First-principles data

According to r²SCAN+rVV10, Ag4PtSe3 (silver platinum selenide) in P-1, no. 2 has a volume of 19.5 Å³/atom. At the r²SCAN level, Fe3Co4Sb (iron cobalt antimonide) in P4/mmm, no. 123 shows a volume of 12.5 Å³/atom. At the r²SCAN level, Sr2LuYAl2Ti2O12 in P1, no. 1 shows a volume of 10.9 Å³/atom. At the r²SCAN level, Zn2O (zinc oxide) in P-4m2, no. 115 shows a volume of 12.7 Å³/atom. At the r²SCAN+rVV10 level, Si2O3I2 in C2, no. 5 shows a volume of 26.2 Å³/atom. At the PBEsol level, HfCrAs in Pnma shows a volume of 15.4 Å³/atom. According to r²SCAN, Ca5Zr3Ge7TeO28 in P2/m has a volume of 10.9 Å³/atom. At the r²SCAN level, Zr3BN5 in Pmmm, no. 47 shows a volume of 14.4 Å³/atom. At the r²SCAN+rVV10 level, ZnSnO in P1 shows a volume of 19.5 Å³/atom. According to r²SCAN, MnFeRu4SnSb in P4/mmm, no. 123 has a volume of 14.8 Å³/atom. At the r²SCAN+rVV10 level, YRhGaSb3 (yttrium rhodium gallium antimonide) in C2/m, no. 12 shows a volume of 23.2 Å³/atom. At the r²SCAN level, the Ti-Nb-Mn compound Ti3Nb2Mn5 in I4/m, no. 87 shows a volume of 13.7 Å³/atom. At the r²SCAN level, HfAl3Si (hafnium aluminum silicide) in P42/nmc, no. 137 shows a volume of 16.8 Å³/atom. In experiments on SiSe2 (Ibam), the volume is 28.25 Å³/atom (diffraction). According to r²SCAN+rVV10, silicon diselenide (SiSe2) in P21/c, no. 14 has a volume of 26.6 Å³/atom. According to r²SCAN+rVV10, NiTeSe5 in P1 has a volume of 24.2 Å³/atom. According to r²SCAN, In2WO3 in R-3 has a volume of 17.6 Å³/atom. At the r²SCAN level, Ca3Lu2CrFe4C10 in Amm2 shows a volume of 12.5 Å³/atom. According to r²SCAN, the Mn-Pd-Ga compound MnPdGa in P63/mmc, no. 194 has a volume of 14.9 Å³/atom. At the r²SCAN+rVV10 level, Ni2N3O3F7 in P1, no. 1 shows a volume of 11.4 Å³/atom. At the r²SCAN level, BaPtI6 (barium platinum iodide) in R-3, no. 148 (NM calculation) shows a volume of 40.8 Å³/atom. According to r²SCAN, BaZrN2 in P4/nmm has a volume of 18.3 Å³/atom. According to r²SCAN, Al3Si (aluminum silicide) in Pmma, no. 51 has a volume of 17.1 Å³/atom. According to r²SCAN, Sr2LaGaS5 (strontium lanthanum gallium sulfide) in P-1, no. 2 has a volume of 25.7 Å³/atom. At the r²SCAN level, InB (indium boride) in P21, no. 4 shows a volume of 17.6 Å³/atom.